AsCuTe [No. 62]
functional: DFT-PBEsol
density of states within about 0.4 eV of the Fermi level: 0.208 states/eV per atom

C15 Cr₂Nb [No. 227], (001) plane strained biaxially by +1.5%
functional: HISS
remark: without LO-TO splitting
highest zone-center phonon frequency: 469 cm-1

AgRu₅W₂ [No. 38]
functional: DFT-PBEsol
bulk modulus: 308 GPa

hexagonal GaS, +1.2% shear, axes [11̄00] and [0001]
functional: PET-MAD-S 1.6+D3(BJ) (machine-learned potential)
lowest optical phonon at the zone centre (negative if imaginary): 20.68 cm⁻¹

FeGeRhRu [No. 216]
functional: DFT-PBEsol
net magnetic moment: 1.07 μB/atom

MgFePt2 [P4/mmm]
functional: SevenNet-l3i5 (machine-learned potential)
remark: doubtful: it relaxed to a cell whose proportions differ from the given one's by over 8%
formation energy: -0.42 eV/atom

Ga₄InP₂Sb₃ [No. 160], P = 2 GPa
functional: DFT (r2SCAN)
remark: without LO-TO splitting
highest zone-center phonon frequency: 366 cm-1

AgInTeSe [P1]
functional: hybrid DFT (HSE06)
density of states within about 0.4 eV of the Fermi level: 0.271 states/eV per atom

ordered Cd₀.₅Zn₀.₅S [No. 160], -2.4% [0001] uniaxial strain, lateral dimensions fixed
functional: DFT-PBEsol
calculated smallest direct gap: 1.348 eV

Cu3AuZn4 [P4/mmm]
functional: PET-MAD-S 1.6 (machine-learned potential)
lowest optical phonon at the zone centre (negative if imaginary): 63.42 cm⁻¹

Al₂In₂ScZr₃ [No. 107]
functional: PET-MAD-S 1.6 (machine-learned potential)
volume: 20.6 Å³/atom

Cu3Au-type GeMn₃, (001) plane strained biaxially by -2%
functional: DFT (r2SCAN)
calculated band gap: 0.00 eV
experiment: unstrained GeMn3 (phase not stated): band gap 0 eV (a metal, no gap)

Ga₂O₃ [No. 160]
functional: DFT (r2SCAN)
calculated band gap: 2.62 eV
experiment: Ga2O3 (β, C2/m): band gap 4.8 eV (298 K)

Cd2MgZn3S6 [P1]
functional: MACE-MPA-0 (machine-learned potential)
formation energy: -0.85 eV/atom

NbPtRhRu [No. 47]
functional: PET-OMAD-S (machine-learned potential)
shear modulus (Hill average): 157.0 GPa
Young's modulus (Hill average): 390.9 GPa
Poisson's ratio (Hill average): 0.245
longitudinal speed of sound in a polycrystal: 5.750 km/s
transverse speed of sound in a polycrystal: 3.341 km/s
elastic Debye temperature: 452.4 K

NbNiO₆V [No. 1]
functional: hybrid DFT (HSE06)
volume: 11.6 Å³/atom

ordered HgS₀.₅Se₀.₅ [No. 160]
functional: PET-MAD-S 1.6 (machine-learned potential)
volume: 27.9 Å³/atom

Mo₅Ti [No. 2]
functional: AM05
density of states within about 0.4 eV of the Fermi level: 0.601 states/eV per atom

YRuIr [Imma], +1.5% biaxial strain in the (001) plane
functional: PET-OMAD-S (machine-learned potential)
energy relative to the unstrained cell: 5.203 meV/atom
mean in-plane stress, positive in tension: 3.107 GPa

Al₃Cu₄Rh [No. 156]
functional: DFT-PBEsol
elastic constant C33: 253.7 GPa
elastic constant C44: 43.47 GPa
Poisson's ratio (Hill average): 0.336
longitudinal speed of sound in a polycrystal: 5.468 km/s
transverse speed of sound in a polycrystal: 2.718 km/s
elastic Debye temperature: 384.9 K

Ag₂AlPd₂ [No. 139]
functional: DFT (r2SCAN)
lattice constant a: 2.910 Å
lattice constant c: 18.32 Å
density: 9.756 g/cm³
mean distance to the nearest neighbour: 2.695 Å

ordered MgSe₀.₅Te₀.₅ [No. 166], uniaxially strained by -0.5% along [11̄00]
functional: hybrid DFT (HSE06)
lowest optical phonon at the zone centre (negative if imaginary): 74.56 cm⁻¹

Al5GaTe6 [Cm]
functional: DFT (LDA)
volume: 29.9 Å³/atom

Ba₂Se₃ [No. 36]
functional: DFT-PBEsol
volume: 31.5 Å³/atom

BiCaClO₂ [No. 11]
functional: DFT (r2SCAN)
volume: 19.8 Å³/atom

Al₂AsB₂P₃ [No. 6]
functional: DFT (LDA)
calculated band gap: 0.52 eV

stannite Cu2ZnGeSe4 [I-42m], +3.6% shear strain between [001] and [100]
functional: DFT (r2SCAN)
remark: doubtful: the gap is so narrow that the bands may be crossed or inverted
calculated smallest direct gap: 0.087 eV
experiment: unstrained Cu2ZnGeSe4 (I-4): band gap 1.38 eV (powder, diffuse reflectance)

AsP₆Sb [No. 146]
functional: DFT-PBEsol
volume: 20.6 Å³/atom

CHfN₃V₃ [No. 38]
functional: SevenNet-l3i5 (machine-learned potential)
volume: 9.6 Å³/atom

chalcopyrite AgGaTe₂
functional: DFT-PBEsol
remark: without LO-TO splitting
highest zone-center phonon frequency: 200 cm-1

Ag₂CdGeSeTe₃ [No. 8]
functional: hybrid DFT (HSE06)
volume: 30.9 Å³/atom

tetragonal O₃PbTi [No. 99], (110) plane strained biaxially by +1.5%
functional: hybrid DFT (HSE06)
remark: doubtful: it relaxed to a cell whose proportions differ from the given one's by over 8%
calculated smallest direct gap: 3.996 eV
energy relative to the unstrained cell: 2.585 meV/atom
mean in-plane stress, positive in tension: 2.579 GPa